* PrScO3 (Pnma), (100) surface: DFT-r2SCAN surface formation energy 1.34 J m-2
* diamond-cubic Ge: DFT-r2SCAN volume per atom 22.8 Å^3/atom [experimental value: volume = 22.64 Å³/atom (298 K, diffraction)]
* NdCoSi (P4/nmm), species: O2: DFT-r2SCAN negative of the reaction energy for O2 uptake 11.47 eV per molecule, O2 mass uptake (step 1) 5.2 %
* XeTe2O2F10 (P21/c): G0W0@r2SCAN (with r2SCAN's spin-orbit coupling added) minimum vertical band gap from one-shot GW with spin-orbit coupling 6.22 eV, computed offset of the smallest direct gap above the band gap in G0W0 with SOC 0.02 eV